Computed values

W–16Mo–4Re strained −0.5% glide, +1% normal was studied in VASP (PBE) with the Peierls-Nabarro model, where its shear modulus G equals 150 GPa, its C′ equals 161 GPa and its Peierls stress equals 4.21 GPa. epsilon-Hf3N2 was studied in DFT-r2SCAN, where its formation energy from the elements equals -1.61 eV atom⁻¹. Within DFT-PBE, orthorhombic SrTh2Pt3 (Cmcm, #63) is found to have a net spin moment of 0.00 μB/atom. orthorhombic Ca(OH)2 (Pnma, #62) was studied in DFT-r2SCAN, where its volume equals 9.9 Å³ per atom. As measured, Ca(OH)2 (P-3m1) has a volume of 11.04 Å³/atom (diffraction). hexagonal BaTiO3 (P63/mmc, #194) (spin-unpolarized) was studied in r²SCAN+rVV10, where its volume equals 13.4 Å³ per atom. Experiment gives BaTiO3 (R3m) a volume of 12.85 Å³/atom (diffraction). CuHg (Pm-3m) was studied in DFT-r2SCAN, where its volume equals 16.1 Å³ per atom. Within DFT-r2SCAN, monoclinic NdIrGe3H (Cm, #8) is found to have a formation energy from the elements of -0.46 eV atom⁻¹. hexagonal InCl (P63/mmc, #194) was studied in r²SCAN+rVV10, where its volumetric mass density equals 3.22 g/cm3, its energy relative to competing phases equals 188 meV per atom and its cohesion energy equals 2.80 eV atom⁻¹. In experiments on InCl (P213), the density is 4180 kg/m³ (298 K) and the cohesive energy is 2.95 eV per atom. Within DFT-PBEsol, monoclinic Na4BaO3 (C2/m, #12) is found to have a net spin moment of 0.00 μB/atom. the 4H polytype of SiC containing 10^17.8 Al dopant atoms/cm³ after growth at 1400 °C with anion share 1 was studied in our DFT code (r²SCAN), where its log₁₀(p/cm⁻³) equals 17.31, its log₁₀ solid solubility (cm⁻³) equals 19.76 and its dopant chemical potential relative to saturation equals -1.21 eV. NiSi2 on Si, type A, Ir first, doped to 3 × 10²⁰ cm⁻³ was studied in DFT-PBEsol, where its ideal work of adhesion equals 2.59 J/m² and its energy depth of EF within the slab's own electronic bands equals 0.00 eV. Within r²SCAN+rVV10, ScAlCO (P3m1) is found to have a formation energy from the elements of -1.95 eV atom⁻¹. rhombohedral PbAc2I2 (R-3m, #166) was studied in vdW-DF3-opt2, where its volume equals 43.5 Å³ per atom. MgZn2-type KAg2 was studied in DFT-r2SCAN, where its formation energy from the elements equals 0.01 eV atom⁻¹. a hexagonal Ni2SbTe2(0001) slab (P63mc, #186) was studied in RPBE, where its ΔE_C (RPBE) equals 4.52 eV, its CH3 adsorption energy (RPBE) equals 1.06 eV and its ΔE_C* − ΔE_CH3* from RPBE equals 3.46 eV. tetragonal NpGa2Si (P4/mmm, #123) was studied in DFT-r2SCAN, where its largest site-resolved magnetic moment equals 3.28 Bohr magnetons, its μ0M equals 0.00 T, its spin polarization ratio at the Fermi energy (absolute value) equals 0.0 % and its energy by which FM order is favored over the best competing order equals -81 meV per magnetic atom.